Calculated properties

At the DFT (PBEsol) level, Y2TaNbO8 in P1, #1 (remark: doubtful: it relaxed to a cell whose proportions differ from the given one's by over 8%) shows a calculated widest gap near the Fermi level of 3.481 eV and a calculated gap between filled and empty levels of 3.481 eV. According to r2SCAN meta-GGA, Mo4S3Se2Te3 in Pm has a calculated widest gap near the Fermi level of 0.812 eV and a calculated gap between filled and empty levels of 0.812 eV. At the r2SCAN meta-GGA level, Pd substituting for Si (site 7 of 7) in 21R-SiC in R3m (4.76% Pd) shows a calculated widest gap near the Fermi level of 0.688 eV. Experimentally, undoped SiC (21-layer polytype, R3m) has a band gap of 2.85 eV (the lowest indirect exciton gap, at an unstated temperature). According to r2SCAN meta-GGA, a Bi atom occupying a Pb lattice site (BiPb) (site 3 of 4) in Pb8S6SeTe in P2/m, #10 (on 1 of 16 sublattice sites) has a calculated widest gap near the Fermi level of 0.477 eV and a calculated gap between filled and empty levels of 0.000 eV. At the DD-RSH-CAM level, ScIn3S6 in R3 shows a calculated widest gap near the Fermi level of 2.503 eV and a calculated gap between filled and empty levels of 2.503 eV. According to DD-r2SCANH, a Bi atom occupying a Sn lattice site (BiSn) in SrSnO3 in Cmcm, #63 (on 1 of 6 sublattice sites) (remark: doubtful) has a calculated widest gap near the Fermi level of 1.435 eV. As measured, undoped SrSnO3 (Pnma) has a band gap of 3.9 eV (powder, 295 K, UV-Vis-NIR reflectance). According to DD-PBE0, AlAsSe3 in C2/m, #12 has a calculated widest gap near the Fermi level of 1.478 eV and a calculated gap between filled and empty levels of 1.478 eV. According to r2SCAN meta-GGA, a S atom occupying an O lattice site (SO) (site 7 of 8) in AgNb3O8 in Cm, #8 (S doping level: 4.17%) has a calculated widest gap near the Fermi level of 2.145 eV and a calculated gap between filled and empty levels of 2.145 eV. According to DFT (PBEsol), a neutral vacancy on the Zn sublattice (VZn) (site 7 of 7) in Zn7Se5Te2 in R3m, #160 (42 atoms per supercell) has a calculated widest gap near the Fermi level of 0.649 eV and a calculated gap between filled and empty levels of 0.000 eV. According to rVV10, LiSO3F in C2/m, #12 has a calculated widest gap near the Fermi level of 5.572 eV and a calculated gap between filled and empty levels of 5.572 eV. According to r2SCAN meta-GGA, Ti2Pt2GeSi in Pm, #6 has a calculated widest gap near the Fermi level of 1.082 eV and a calculated gap between filled and empty levels of 1.082 eV. At the DFT (PBEsol) level, Mg2Cd4Hg2AsTe7 in P1, #1 (close dopant pair) shows a calculated widest gap near the Fermi level of 0.632 eV and a calculated gap between filled and empty levels of 0.000 eV. According to HSE06+D3(BJ), a Cl atom occupying a Se lattice site (ClSe) (site 1 of 3) in SeS in P1, #1 (on 1 of 12 sublattice sites) (remark: doubtful) has a calculated widest gap near the Fermi level of 1.283 eV. At the DD-r2SCANH level, a Sn atom occupying a Ta lattice site (SnTa) in M-YTaO4 (on 1 of 4 sublattice sites) (remark: doubtful: the k-mesh, or the interpolation on it, may be too coarse) shows a calculated widest gap near the Fermi level of 4.823 eV. Experiment gives undoped YTaO4 (C2/c) a band gap of 5.0 eV (transmittance). At the DD-RSH-CAM level, Cu2Ga2SeTe3 in C2, #5 shows a calculated widest gap near the Fermi level of 1.529 eV and a calculated gap between filled and empty levels of 1.529 eV. According to r2SCAN+D3(BJ), a P atom occupying a Sb lattice site (PSb) (next to 2 Al and 2 Ga) in Ga2AlSb3 in Cmc2_1, #36 (on 1 of 24 sublattice sites) has a calculated widest gap near the Fermi level of 0.749 eV and a calculated gap between filled and empty levels of 0.749 eV. According to HSE06 hybrid DFT, a Bi atom occupying a Zr lattice site (BiZr) in ZrF4 in I4_1/amd, #141 (on 1 of 8 sublattice sites) has a calculated widest gap near the Fermi level of 4.945 eV, a calculated gap between filled and empty levels of 1.441 eV, a net spin moment of the cell of 1 μB and a largest spin moment on one atom of 0.217 μB. According to EV93, Ra2MgMoO6 in Fm-3m has a calculated widest gap near the Fermi level of 2.331 eV and a calculated gap between filled and empty levels of 2.331 eV. At the SCAN level, a Se atom occupying a Zn lattice site (SeZn) in ilmenite-type ZnTiO3 (on 1 of 8 sublattice sites) shows a calculated widest gap near the Fermi level of 1.650 eV and a calculated gap between filled and empty levels of 1.509 eV. Measurements on undoped ZnTiO3 (R-3) find a band gap of 3.1 eV. At the RS-DDH level, FeGa3 in P4_2/mnm, #136 shows a calculated widest gap near the Fermi level of 0.723 eV and a calculated gap between filled and empty levels of 0.723 eV. According to HSE06 hybrid DFT, a Sn atom occupying a Pb lattice site (SnPb) (5-fold site) in Cs3NaPb4 in P2_1/m, #11 (on 1 of 16 sublattice sites) has a calculated widest gap near the Fermi level of 0.942 eV and a calculated gap between filled and empty levels of 0.942 eV. At the HSE06 hybrid DFT level, a Mo atom occupying a Ti lattice site (MoTi) in ilmenite NiTiO3 (on 1 of 8 sublattice sites) (remark: not the ground state; doubtful) shows a calculated widest gap near the Fermi level of 1.671 eV, a calculated gap between filled and empty levels of 1.671 eV, a net spin moment of the cell of 14 μB and a largest spin moment on one atom of 1.713 μB. According to r2SCAN+rVV10, an As atom occupying a Te lattice site (AsTe) (site 4 of 4) in WMo3S4Te4 in Cm, #8 (on 1 of 16 sublattice sites) has a calculated widest gap near the Fermi level of 0.331 eV and a calculated gap between filled and empty levels of 0.000 eV. At the HSE12 level, a P atom occupying an O lattice site (PO) in zincblende ZnO (on 1 of 16 sublattice sites) shows a calculated widest gap near the Fermi level of 1.520 eV, a calculated gap between filled and empty levels of 0.000 eV, a net spin moment of the cell of 1 μB and a largest spin moment on one atom of 0.277 μB. As measured, undoped ZnO (zinc blende, F-43m) has a band gap of 3.27 eV. At the HSE06 hybrid DFT level, Ga6AsSb5 in C2, #5 shows a calculated widest gap near the Fermi level of 0.775 eV and a calculated gap between filled and empty levels of 0.775 eV. At the rVV10 level, a neutral vacancy on the O sublattice (VO) in PbO in I4/m, #87 (24 atoms per supercell) shows a calculated widest gap near the Fermi level of 0.576 eV and a calculated gap between filled and empty levels of 0.389 eV. In the lab, undoped PbO (α-PbO litharge, tetragonal, P4/nmm) shows a band gap of 1.92 eV. At the HSE06 hybrid DFT level, an In atom occupying a Zn lattice site (InZn) (site 2 of 2) in MgHgZn2Te4 in R3m, #160 (on 1 of 8 sublattice sites) (remark: doubtful) shows a calculated widest gap near the Fermi level of 0.855 eV. At the HSE06 hybrid DFT level, LiBaP in P6_3/mmc, #194 shows a calculated widest gap near the Fermi level of 1.701 eV and a calculated gap between filled and empty levels of 1.701 eV. At the DD-PBE0 level, Mg4PbSe5 in Imm2 shows a calculated widest gap near the Fermi level of 2.594 eV and a calculated gap between filled and empty levels of 2.594 eV. At the GAM level, a Cl atom occupying an O lattice site (ClO) (3-fold site) in CsOsNO3 in Pnma, #62 (on 1 of 12 sublattice sites) shows a calculated widest gap near the Fermi level of 1.894 eV and a calculated gap between filled and empty levels of 0.493 eV. According to HSE06 hybrid DFT, Ga8PAs4Sb3 in Cm, #8 has a calculated widest gap near the Fermi level of 0.721 eV and a calculated gap between filled and empty levels of 0.721 eV. According to r2SCAN meta-GGA, a neutral vacancy on the P sublattice (VP) (site 1 of 5) in Ga5Al2P5As2 in Cm, #8 (28 atoms per supercell) has a calculated widest gap near the Fermi level of 0.349 eV and a calculated gap between filled and empty levels of 0.000 eV.